{"formula": "Hf4IrAu", "sg": "P4/mmm", "case": "point defect In_Au, 25% In doping", "xc": "r²SCAN", "lattice constant a [Å]": 3.256, "lattice constant c [Å]": 11.18, "mean distance from the doped site to its 12 nearest neighbours [Å]": 3.098, "change in volume per atom [%]": 1.131}
{"formula": "Y2IrIn", "sg": "P4/mmm", "xc": "r²SCAN", "lattice constant a [Å]": 3.468, "lattice constant c [Å]": 7.762, "density [g/cm³]": 8.626, "mean distance to the nearest neighbour [Å]": 3.049, "shortest distance between two atoms [Å]": 2.963}
{"formula": "KAlS2", "sg": "C2/c", "xc": "HSE06", "lattice constant a [Å]": 8.022, "lattice constant b [Å]": 10.87, "lattice constant c [Å]": 5.826, "density [g/cm³]": 1.961, "mean distance to the nearest neighbour [Å]": 2.498, "β of the conventional cell [°]": 119.7}
{"formula": "LaSF", "sg": "Pnma", "case": "point defect Br_F, on 1 of 8 sublattice sites", "xc": "r²SCAN", "lattice constant a [Å]": 7.007, "lattice constant b [Å]": 4.286, "lattice constant c [Å]": 9.224, "mean distance from the doped site to its 3 nearest neighbours [Å]": 3.032, "change in volume per atom [%]": 1.859}
{"formula": "SbAlTe3", "sg": "P-1", "case": "point defect Bi_Sb, on 1 of 6 sublattice sites", "xc": "r²SCAN", "lattice constant a [Å]": 4.101, "lattice constant b [Å]": 8.233, "lattice constant c [Å]": 10.99, "mean distance from the doped site to its 6 nearest neighbours [Å]": 3.187, "change in volume per atom [%]": 0.438}
{"formula": "CuC4N2H4Cl2", "sg": "C2/m", "xc": "HSE06+D3", "lattice constant a [Å]": 11.97, "lattice constant b [Å]": 6.832, "lattice constant c [Å]": 3.743, "density [g/cm³]": 2.345, "mean distance to the nearest neighbour [Å]": 1.377, "β of the conventional cell [°]": 96.95, "experiment": "a = 11.971, b = 6.849, c = 3.701 Å (single crystal, single-crystal X-ray diffraction, on the paper's own axes)"}
{"formula": "Mo4Co4GeSi3", "sg": "C2", "xc": "r²SCAN", "lattice constant a [Å]": 4.821, "lattice constant b [Å]": 8.215, "lattice constant c [Å]": 7.427}
{"formula": "SrAg5In", "case": "(100) film, thickness ≈ 7 Å", "xc": "PBEsol", "lattice constant a [Å]": 5.491, "lattice constant b [Å]": 7.185, "mean distance to the nearest neighbour [Å]": 2.804, "height between the outermost atoms [Å]": 6.118}
{"formula": "V4NiGaC2", "sg": "P-6m2", "xc": "r²SCAN", "lattice constant a [Å]": 2.882, "lattice constant c [Å]": 12.55}
{"formula": "ZrTiSeTe3", "sg": "Pm", "case": "point defect Fe_Ti, 25% Fe doping", "xc": "r2SCAN+rVV10", "lattice constant a [Å]": 6.563, "lattice constant b [Å]": 3.839, "lattice constant c [Å]": 6.627, "mean distance from the doped site to its 6 nearest neighbours [Å]": 2.728, "change in volume per atom [%]": -0.436}
{"formula": "AgAl", "sg": "P3m1", "case": "Zn substituting for Al (site 1 of 3), 8.33% Zn", "xc": "r²SCAN", "lattice constant a [Å]": 2.920, "lattice constant c [Å]": 13.37, "mean distance from the doped site to its 12 nearest neighbours [Å]": 2.848, "change in volume per atom [%]": -0.389}
{"formula": "ordered PbSe0.75Te0.25", "sg": "Imm2", "xc": "PBEsol", "lattice constant a [Å]": 6.202, "lattice constant b [Å]": 12.38, "lattice constant c [Å]": 6.202, "density [g/cm³]": 8.324, "mean distance to the nearest neighbour [Å]": 3.053, "shortest distance between two atoms [Å]": 2.992}